First-principles data

tetragonal YNbGe in P4/nmm
functional: r²SCAN
formation energy per atom: -0.8 eV/atom

rhombohedral La3Rh2 in R-3
functional: r²SCAN
formation energy per atom: -0.7 eV/atom

orthorhombic Ti2Fe3Pt3 in Pmmm
functional: r²SCAN
formation energy per atom: -0.6 eV/atom

NiAs-type PtBi
functional: r²SCAN
formation energy per atom: -0.3 eV/atom

Hf4CuSi4 in C2/m
functional: r²SCAN
formation energy per atom: -0.8 eV/atom

tetragonal V3B2 in P4/mbm
functional: r²SCAN
formation energy per atom: -0.8 eV/atom
experiment: formation enthalpy = -72.6 kcal/mol (298 K)

YAG (Y3Al5O12) in Ia-3d
functional: HSE
formation energy per atom: -3.4 eV/atom
experiment: formation enthalpy = -7177 kJ/mol (298 K, calorimetry)

NbFe6Ge6 in P6/mmm
functional: r²SCAN
formation energy per atom: -0.1 eV/atom

BaZnOS in Cmcm
functional: r²SCANh
formation energy per atom: -2.1 eV/atom

tetragonal Cu2GaBS4 in I-4
functional: r²SCAN
formation energy per atom: -0.6 eV/atom

hexagonal La2Mn3Cu9As7 in P-6
functional: r²SCAN
formation energy per atom: -0.5 eV/atom

orthorhombic BaMgSe2 in Cmcm
functional: r²SCAN+rVV10
formation energy per atom: -1.9 eV/atom

orthorhombic CaPdSb in Pnma
functional: r²SCAN+rVV10
formation energy per atom: -1.0 eV/atom

orthorhombic KSbTeO6 in Imma
functional: r²SCAN
formation energy per atom: -1.5 eV/atom

orthorhombic Ta3O7F in Cmmm
functional: r²SCAN
formation energy per atom: -3.1 eV/atom

triclinic La2Mo4O15 in P-1, without spin polarization
functional: r²SCAN
formation energy per atom: -2.6 eV/atom